First-principles data

CoSb3 (Im-3), at 0.5 GPa by r2SCAN+rVV10 → atomic volume 23 Å³/atom [experiment: CoSb3 (Im-3) at ambient pressure: volume = 23.05 Å³/atom (diffraction)]
BClBrI (P2₁/m, monoclinic) by HSE06+D3 → minimum optical phonon frequency ω_min at the Γ point (imaginary modes negative) 13.65 cm^-1
Cu₂In (Fd3̄m, cubic) by optB88-vdW → atomic volume 15 Å³/atom
zinc-blende SiGe (F-43m) by r2SCAN → average lattice thermal conductivity at 300 K 134.0 W m⁻¹ K⁻¹, average lattice thermal conductivity of the isotopically pure crystal at 300 K 201.0 W m⁻¹ K⁻¹